Calculated properties

Pt3B2 in R-3c
functional: r2SCAN+rVV10
density of states within about 0.4 eV of the Fermi energy: 0.135 states/eV per atom

(010) Sc6Se5S surface in C2/m, 5.7-Å-thick slab
functional: r2SCAN+D3(BJ)
surface energy σ: 1.11 J m⁻²

Ca5Mg in P-6m2, neutral Mg on the Ca site (site 2 of 3), 24-atom host supercell
functional: HSE06
density of states within about 0.4 eV of the Fermi energy: 0.853 states/eV per atom

Ge3Te4 in R-3m, Pb replacing Ge (site 1 of 2), 1 out of 12
functional: PET-OMat-S (machine-learned potential)
remark: doubtful: it includes the strain energy of another functional's geometry
substitution energy: -0.11 eV

(11-20) Ru2CoCu surface in P-6m2, 3.9-Å-thick slab
functional: r2SCAN
average nearest-neighbor distance ⟨dNN⟩: 2.423 Å
film thickness measured between the outermost atomic centers: 2.403 Å
minimum distance between any two atoms: 2.364 Å

CaMgSn6 in P4/mmm, Ta replacing Ca, 1 out of 4
functional: HSE06
density of states within about 0.4 eV of the Fermi energy: 0.399 states/eV per atom

V6MoMn in P4/mmm
functional: HSE06
density of states within about 0.4 eV of the Fermi energy: 0.961 states/eV per atom

(10-10) FeNi2 surface in P-62m, 17.6-Å-thick slab
functional: r2SCAN
electron work function: 4.78 eV

(11-20) Zr2In surface in P6_3/mmc, 10.0-Å-thick slab
functional: HSE06
density of states within about 0.2 eV of the Fermi energy: 0.845 states/eV per atom

(110) InAl5 surface in P4/mmm, 6.3-Å-thick slab
functional: r2SCAN+rVV10
surface energy σ: 0.94 J m⁻²

Ba3MgAg2 in P4/mmm
functional: PBEsol
density of states within about 0.2 eV of the Fermi energy: 1.052 states/eV per atom
VRH shear modulus G: 11.60 GPa
aggregate Young's modulus Y (VRH): 29.80 GPa
second-order elastic constant C11: 36.57 GPa
second-order elastic constant C12: 15.98 GPa
second-order elastic constant C13: 17.83 GPa

HfFeCo4 in F-43m, Au replacing Co, 1 out of 16
functional: SCAN+rVV10
density of states within about 0.4 eV of the Fermi energy: 0.885 states/eV per atom
spin polarization ratio near the Fermi energy: -53.66 %
total spin magnetic moment of the cell: 33.42 μ_B
largest local magnetic moment (spin contribution): 3.094 μ_B

(10-10) Y3RhIn2Al3 surface in P-62m, 18.5-Å-thick slab
functional: PBEsol
electron work function: 3.55 eV

Au2Cu3InSn6 in P-3m1, neutral Cu monovacancy (next to 2 Au and 6 Sn), 36-atom host supercell
functional: r2SCAN
density of states within about 0.4 eV of the Fermi energy: 0.376 states/eV per atom

Hf4Zr3N8 in C2/m, W replacing Zr (site 2 of 2), 1 out of 6
functional: rev-vdW-DF2
remark: doubtful: it includes the strain energy of another functional's geometry
substitution energy: 3.54 eV

(010) sigma-nickel(II) pyrophosphate surface, 4.9-Å-thick slab
functional: BEEF-vdW
remark: not the ground state
ionization potential (IP): 7.04 eV

LaPdZn2Si in Imm2, In replacing Si, In doping level: 11.1%
functional: PBEsol
density of states within about 0.4 eV of the Fermi energy: 0.527 states/eV per atom

CaYS2 in P6_3/mmc
functional: r2SCAN+D3(BJ)-ATM
density of states within about 0.2 eV of the Fermi energy: 0.333 states/eV per atom

MgZn2O3 in Pm, neutral O monovacancy (site 2 of 6), 24-atom host supercell
functional: HSE06
theoretical largest eigenvalue gap in the neighborhood of the Fermi level: 2.793 eV
theoretical occupied-unoccupied gap: 2.793 eV
observed: MgZn2O3 (alloy, P63mc): band gap 3.99 eV (film, optical transmission)

Nb2Pt9Al in P4/mmm, neutral Pt monovacancy (site 3 of 4), 24-atom host supercell
functional: HSE06
remark: doubtful: the average over energy may be far from the value at the Fermi level itself, and can even change the other way
density of states within about 0.4 eV of the Fermi energy: 0.447 states/eV per atom

ilmenite-type ZnSnO3 in R-3, Nb substituting for Zn, 1 in 8
functional: LDA
remark: doubtful: it includes the strain energy of another functional's geometry
substitution energy: -0.10 eV

Ta5Ga2Si in Fmmm, neutral Si monovacancy, 32-atom host supercell
functional: PBEsol
remark: doubtful: it relaxed to a cell whose proportions differ from the given one's by over 8%
density of states within about 0.4 eV of the Fermi energy: 0.550 states/eV per atom

ilmenite-type MgGeO3 in R-3, (10-11) surface, 8.2 Å film
functional: vdW-DF-cx
CBM depth below vacuum: 3.47 eV

(110) Pb3SnSe4 surface in P4/mmm, 12.1-Å-thick slab
functional: HISS
CBM depth below vacuum: 3.22 eV